Simulation summary

Task: estimate the Stillinger-Weber (force field) result for ZnCdHg<sub>2</sub>S<sub>3</sub>Se (Pmm2, no. 25).
Answer: cell volume per atom 24 Å3/atom

Q: What does DFT (PBEsol) give for HfCuGe (I4/mmm, no. 139)?
A: The cell volume per atom is 16 Å3/atom.

In experiments on Mg3Sb2 (P-3m1), the volume is 26.18 Å³/atom (diffraction).
Task: estimate the r2SCAN meta-GGA result for Mg3Sb2 (Pn-3m).
Answer: cell volume per atom 29 Å3/atom

Measurements on VPt3 (Pm-3m) find a volume of 14.59 Å³/atom (diffraction).
Q: What does r2SCAN meta-GGA give for VPt3 (Pm-3m)?
A: The cell volume per atom is 15 Å3/atom.